Computed values

AcSnGe (1 5 1) surface (Cmcm); DFT-LDA; electron work function: 3.29 eV
CoGe2 (1 1 1) surface (Fm-3m), NSP calculation; r²SCAN; electron work function: 4.89 eV
Hf3TaVSi3N (10-10) surface (P-31m); r²SCAN; electron work function: 4.71 eV
La3SnC (Pm-3m), (310) surface; r2SCAN+rVV10; electron work function: 2.56 eV
HfZr2S3 (P4/nmm), (001) surface; r2SCAN+rVV10; electron work function: 3.42 eV
Mg5RhPd5Pb (0 0 1) surface (P4/nmm); r²SCAN; electron work function: 3.94 eV
PtCu2Ag5 (1 1 2) surface (P4/mmm); r²SCAN; electron work function: 4.63 eV
Ac3Cu4Si4 (0 1 7) surface (Immm); r²SCAN; electron work function: 3.40 eV
TaSe2 (1 0 0) surface (Ama2); r2SCAN+rVV10; electron work function: 5.51 eV; vs experiment: TaSe2 (P63/mmc): work function 5.5 eV (film, 4 layers, in-situ ultraviolet photoemission)
Ti2Al2N (P-3m1), (01-13) surface; r²SCAN; electron work function: 4.01 eV
Ru2ZnSn (1 1 0) surface (Fm-3m); GGA-PBEsol; electron work function: 4.71 eV
L21 Ni2TiGa (2 1 1) surface, NSP calculation; r²SCAN; electron work function: 4.09 eV
C49 TiSi2 (Cmcm), (021) surface; r²SCAN; electron work function: 4.85 eV; vs experiment: TiSi2 (Fddd): work function 3.95 eV
CrVN2 (10-14) surface (P63/mmc); r²SCAN; electron work function: 4.04 eV
MgZn2-type KAu2 (10-10) surface; r²SCAN; electron work function: 2.61 eV
ordered Ni2Ge0.5Si0.5 (2 1 0) surface (Pnma), NSP calculation; r²SCAN; electron work function: 4.90 eV